Computed values

According to LDA (VWN), a sheet of SbBr3 (C2/m) (1 layer) has a calculated Eg of 2.38 eV. According to PBE, Sn2GeSeTe2 (P3m1) has a calculated Eg of 0.38 eV. According to HSE06, a (110) film of AlP (about 8 Å thick) has a calculated Eg of 2.17 eV. Experimentally, CaMoO4 (I41/a) has a band gap of 3.87 eV (powder, optical band gap). At the LDA level, CaMoO4 (I41/a) shows a calculated Eg of 3.35 eV. At the PBE level, Ga2BiSb (P4mm) shows a calculated Eg of 0.00 eV. Measurements on In0.4Ga0.6As (alloy, F-43m) find a band gap of 0.9 eV (polycrystal, direct, n-type, extrapolated to 0 K, optical absorption). According to r2SCAN+D3(BJ), the (11-20) ordered In0.4Ga0.6As surface (R3m) (8.2 Å film) has a calculated Eg of 1.32 eV. When bulk BeO (P63mc) is measured, the band gap is 10.6 eV. At the HSEsol level, the (0 0 1) beta-BeO surface (6.7 Å film) shows a calculated Eg of 6.85 eV. According to HSE06@PBE, WSeTe (P63mc) has a calculated Eg of 1.19 eV.